Simulation summary

DFT-HSE06 run on Ba3Si6O9N4 in P3 finished: ε_∞ = 3.04, refractive index n = 1.74, refractive index anisotropy (Δn) = 0.021, reflectance R (hν < E_g) = 0.074, clamped-ion polarisability = 29.9 Å³ per formula unit
DFT-HSE06 run on strontium selenate in P2_1/c finished: ε_∞ = 2.77, refractive index n = 1.66, refractive index anisotropy (Δn) = 0.044, reflectance R (hν < E_g) = 0.062, clamped-ion polarisability = 7.74 Å³ per formula unit
DFT-r2SCAN run on SnZr3O8 in P-43m finished: ε_∞ = 5.00, phonon contribution to the static permittivity = 30.3, refractive index n = 2.24, refractive index anisotropy (Δn) = 0.000, reflectance R (hν < E_g) = 0.146, clamped-ion polarisability = 18.4 Å³ per formula unit
DFT-HSE06 run on Ruddlesden–Popper Ti2Sr3O7 in I4/mmm finished: ε_∞ = 4.50, refractive index n = 2.12, refractive index anisotropy (Δn) = 0.026, reflectance R (hν < E_g) = 0.129, clamped-ion polarisability = 19.9 Å³ per formula unit [expt.: electronic permittivity 4.7 (powder, infrared reflectivity fit)]
DFT-HSE06 run on NiCu2Ba2F12 in P-1 finished: ε_∞ = 3.28, refractive index n = 1.81, refractive index anisotropy (Δn) = 0.212, reflectance R (hν < E_g) = 0.083, clamped-ion polarisability = 23.1 Å³ per formula unit
r2SCAN+U and HSE06 run on Na2NiCrF7 in Imma finished: ε_∞ = 2.14, refractive index n = 1.46, refractive index anisotropy (Δn) = 0.019, reflectance R (hν < E_g) = 0.035, clamped-ion polarisability = 8.90 Å³ per formula unit, max. polar LO freq. = 646 cm^-1
DFT-r2SCAN run on CsHf2(PO4)3 in R-3c finished: ε_∞ = 2.90, phonon contribution to the static permittivity = 5.75, refractive index n = 1.70, refractive index anisotropy (Δn) = 0.041, reflectance R (hν < E_g) = 0.067, clamped-ion polarisability = 24.5 Å³ per formula unit
DFT-HSE06 run on MnGaF5·2H2O in Imma finished: ε_∞ = 2.10, refractive index n = 1.45, refractive index anisotropy (Δn) = 0.032, reflectance R (hν < E_g) = 0.034, clamped-ion polarisability = 8.58 Å³ per formula unit
DFT-r2SCAN run on Sn3In4O12 in P1 finished: ε_∞ = 4.42, phonon contribution to the static permittivity = 13.3, refractive index n = 2.10, refractive index anisotropy (Δn) = 0.007, reflectance R (hν < E_g) = 0.126, clamped-ion polarisability = 29.4 Å³ per formula unit
PBEsol+U run on ScSnMoO6 in P42nm finished: ε_∞ = 5.79, phonon contribution to the static permittivity = 27.3, refractive index n = 2.41, refractive index anisotropy (Δn) = 0.124, reflectance R (hν < E_g) = 0.170, clamped-ion polarisability = 15.5 Å³ per formula unit
r2SCAN and r2SCAN+rVV10 run on cubic dirubidium telluride finished: ε_∞ = 3.21, phonon contribution to the static permittivity = 2.11, refractive index n = 1.79, refractive index anisotropy (Δn) = 0.000, reflectance R (hν < E_g) = 0.081, clamped-ion polarisability = 15.4 Å³ per formula unit
DFT-HSE06 run on CrB2O4 in C2/c finished: ε_∞ = 3.33, refractive index n = 1.83, refractive index anisotropy (Δn) = 0.048, reflectance R (hν < E_g) = 0.085, clamped-ion polarisability = 6.08 Å³ per formula unit